Computed values

[MACE-MPA-0 (machine-learned potential)] orthorhombic CoPd₂Ni (Pmm2): volume = 13 Å³/atom
[GGA-PBE] trigonal ordered InAs₀.₅Sb₀.₅ (P3m1), biaxially strained by +1% in the (0001) plane: volume = 34 Å³/atom
[PET-OMat-S (machine-learned potential)] rutile TaO₂: volume = 12 Å³/atom; vs measured: TaO2 (I41/a): volume 11.31 Å³/atom (diffraction)
[PET-OMat-S (machine-learned potential)] rhombohedral Pb₃ZnS₄ (R3̄m), at a pressure of 4 GPa: volume = 23 Å³/atom
[r²SCAN] cubic NbV₃C₄ (Pm3̄m): volume = 10 Å³/atom
[GGA-PBE] In2PbP2 (Cmcm), +1.6% uniaxial strain along [100]: volume = 27 Å³/atom
[GGA-PBEsol] monoclinic LaLu₅Al₂O₁₂ (Cm): volume = 13 Å³/atom
[PET-MAD-S 1.6 (machine-learned potential)] W2MoSi6 (C222), +0.8% biaxial strain in the (001) plane: volume = 13 Å³/atom
[PET-OMat-S (machine-learned potential)] LiFeC2O6 (R32): volume = 10 Å³/atom
[GGA-PBEsol] monoclinic Ga₇BN₈ (Pm): volume = 11 Å³/atom
[GGA-PBE] trigonal Ga₂AlSb₃ (P3m1): volume = 30 Å³/atom
[LDA] cubic BaTiO₃ (Pm3̄m): volume = 12 Å³/atom; vs measured: volume 12.86 Å³/atom (diffraction)
[PET-MAD-S 1.6 (machine-learned potential)] rhombohedral ordered Hf₀.₆Zr₀.₄N (R3̄m), biaxially strained by +2% in the (0001) plane: volume = 12 Å³/atom
[r²SCAN] rock-salt LiBr: volume = 20 Å³/atom; vs measured: volume 20.81 Å³/atom (diffraction)
[LDA] trigonal Ga₂AlP₃ (P3m1): volume = 20 Å³/atom
[rigid-ion Morse (force field)] MgZn4O5 (I-4), +1% biaxial strain in the (001) plane: volume = 12 Å³/atom
[rSCAN] tetragonal LaFeGe₃ (I4mm): volume = 19 Å³/atom; vs measured: volume 19.01 Å³/atom (295 K, diffraction)
[SevenNet-l3i5 (machine-learned potential)] M'-type LuTaO₄, uniaxial strain ε = +1% along [010]: volume = 13 Å³/atom; vs measured: unstrained LuTaO4 (P2/c): volume 11.92 Å³/atom (diffraction)
[GGA-PBEsol] cubic NdB₆ (Pm3̄m): volume = 10 Å³/atom; vs measured: volume 10.05 Å³/atom (diffraction)
[r²SCAN] TaI4 (P4/mcc): volume = 46 Å³/atom
[GFN1-xTB (tight binding)] rhombohedral ordered In₀.₄Ga₀.₆P (R3m): volume = 24 Å³/atom
[GGA-PBE] monoclinic HfZr₄Ti₃Si₈ (Pm): volume = 17 Å³/atom
[LDA] TaSe2 (P63/mmc): volume = 21 Å³/atom; vs measured: volume 21.58 Å³/atom (diffraction)
[SevenNet-0 (machine-learned potential)] monoclinic HfNb₂TiO₈ (Pm), uniaxial strain ε = +1.2% along [100]: volume = 12 Å³/atom